inverse spinel NiFe2O4 (Imma) by GGA-PBEsol → Ni spin moment 1.32 μB, Fe spin moment 3.40 μB [lab value: NiFe2O4 (Fd-3m): ordered moment 2.22 μB (for Ni, octahedral site, neutron diffraction), ordered moment 4.73 μB (for Fe, octahedral site, neutron diffraction)]
2H-SnS2 (P-3m1, #164) by vdW-DF-cx → cell parameter a 3.663 Å, unit cell dimension c 5.873 Å [lab value: a = 3.65, c = 5.88 Å (hexagonal)]
TbB4 (P4/mbm, #127) by r2SCAN0 → cell volume per atom 10 Å3/atom [lab value: volume 10.25 Å³/atom (diffraction)]
chalcopyrite CuGaTe2 by HSE06+D3 → cell volume per atom 26 Å3/atom
rock-salt NaF (Fm-3m, #225) by r2SCAN+rVV10 (remark: without LO-TO splitting) → highest optical phonon frequency at Γ 272 1/cm [lab value: highest zone-centre phonon 250.5 cm⁻¹]
lithiophilite (LiMnPO4) by r2SCAN0 → cell parameter a 10.379 Å, cell length b 6.066 Å, unit cell dimension c 4.699 Å [lab value: a = 10.419, b = 6.088, c = 4.73 Å (150 K, four-circle X-ray diffraction, on the paper's own axes)]
cotunnite-type SnCl2 (Pnma) by optB86b-vdW → cell volume per atom 26 Å3/atom [lab value: volume 26.49 Å³/atom (diffraction)]
Tl2Hg3S4 (C2/c, #15) by revPBE (remark: it relaxed far from the starting structure) → calculated smallest direct band-gap energy Eg,dir 2.21 eV
HfRh (Pm-3m) by r²SCAN → formation energy per atom -0.9 eV atom⁻¹ [lab value: formation enthalpy -0.9929 eV/atom (experimental value quoted from Topor and Kleppa)]
MnSO4 (Cmcm, #63) by RPBE → cell parameter a 5.402 Å, cell length b 8.309 Å, unit cell dimension c 7.128 Å [lab value: a = 5.267, b = 8.046, c = 6.848 Å (diffraction, on the paper's own axes)]
full-Heusler Fe2VSn by AM05 → Fe spin moment 1.18 μB, V spin moment 0.00 μB
CoBr2 (P-3m1) by HSEsol → electronic dielectric constant 3.89
orthorhombic LiInS2 by LAK → formation energy per atom -1.2 eV atom⁻¹
Bi2ZnB2O7 (Pba2, #32) by B3LYP → elastic constant C33 168 GPa, elastic constant C44 54.0 GPa, elastic constant C66 49.0 GPa
MnPSe3 (R-3) by r2SCANh (remark: in its own antiferromagnetic order) → net magnetization 0.0 μ_B/atom
AlO(OH) (Pmn2_1, #31) by vdW-DF2 → formation energy per atom -2.5 eV atom⁻¹ [lab value: AlO(OH) (boehmite, Cmcm): formation enthalpy -983.57 kJ/mol, or -2.5485 eV/atom (298 K)]
CaTaO2N (Pmc2_1, #26) by r2SCAN+D4 → cell parameter a 7.775 Å, cell length b 5.546 Å, unit cell dimension c 5.655 Å
AlB2-type VB2 (P6/mmm, #191) by GGA-PBEsol → compression modulus 301 GPa [lab value: bulk modulus 262 GPa (high-pressure X-ray diffraction)]
CsYHgSe3 (Cmcm, #63), r2SCAN+rVV10 optimized structure by DD-RSH-CAM with spin-orbit coupling → calculated bandgap 2.9 eV [lab value: band gap 2.54 eV (single crystal, (001) face, single-crystal optical absorption)]
calcite-type MgCO3 by vdW-DF3-opt2 → elastic constant C33 152 GPa, elastic constant C44 56.9 GPa, elastic constant C66 92.3 GPa [lab value: C33 156 GPa (ultrasonic), C44 54.8 GPa (magnesite), C66 93 GPa (Brillouin scattering)]
rock-salt KCl (Fm-3m, #225) by r2SCAN+rVV10 → NAC-corrected ω_max at Γ 218 1/cm, LO phonon frequency at Γ 218 1/cm [lab value: zone-centre LO phonon 214 cm⁻¹ (infrared reflectivity oscillator fit)]
Hg2SO4 (P2/c, #13) by MS2 → calculated bandgap 2.3 eV
Ti2AlC MAX phase by HSE (remark: the same as without the splitting, since it is a metal in HSE06) → NAC-corrected ω_max at Γ 670 1/cm
FeGe(OH)6 (P1, #1) by GGA-PBEsol (remark: in the model cell's axes, which needn't be the real crystal's) → elastic constant C11 177 GPa, elastic constant C12 45.8 GPa, elastic constant C13 49.0 GPa, elastic constant C33 192 GPa, elastic constant C44 42.3 GPa, elastic constant C66 47.8 GPa